Simulation summary

hybrid DFT (HSE06) run on CaBe₂As₂(11-20) surface (#164), 5.7 Å thick finished: ionization potential = 4.54 eV
DFT (r2SCAN) run on MnP-type PtSi(001) surface, 9.0 Å thick finished: density of states within about 0.2 eV of the Fermi level = 0.364 states/eV per atom
HSE06@PBE run on orthorhombic GeS, two-dimensional (2D) nanosheet, thickness of 2 layers finished: ionization potential = 5.43 eV [lab value: GeS (orthorhombic layered, Pnma): ionisation energy = 5.74 eV (XPS)]
SevenNet-0 (machine-learned potential) run on Si₂CGe (#156) finished: volume = 15.8 Å³ per atom
rev-vdW-DF2 run on alpha-PtO₂ (#164), two-dimensional (2D) nanosheet, 1-layer finished: mean electron effective mass = 1.43 electron masses
HSE06@PBE run on R-Nb₂O₅(110) surface (#12), 7.3 Å thick finished: ionization potential = 7.95 eV [lab value: Nb2O5 (phase not stated): ionisation energy = 7.79 eV]
DFT (PBEsol) run on NbCoPb (#216) finished: lattice constant a = 5.977 Å, density = 11.17 g/cm³, mean distance to the nearest neighbour = 2.588 Å, shortest distance between two atoms = 2.588 Å
DFT (PBE) run on D023 ZrAl₃(100) surface, 6.0 Å thick finished: mean distance to the nearest neighbour = 2.842 Å, distance between the film's outermost nuclei = 4.223 Å, shortest distance between two atoms = 2.811 Å